First-principles data

## C₈H₂₄Al₂N₂ (P2₁/c, no. 14)
r2SCAN+D3(BJ) results
remark: doubtful: two programs disagree under rVV10
atomic volume: 9 A^3/atom
experiment: volume 9.71 Å³/atom (293 K, diffraction)

## ordered MgTe₀.₂Se₀.₈ (Immm, no. 71), under biaxial strain of -1% in the (100) plane
B3PW91 results
calculated energy gap: 2.2 eV